How well do first-principles methods describe C6H5Br3Se (C2/c)?

Volume
- calculated, r2SCAN+rVV10: 15.71 Å³/atom
- experiment: 15.66 Å³/atom (203 K, diffraction)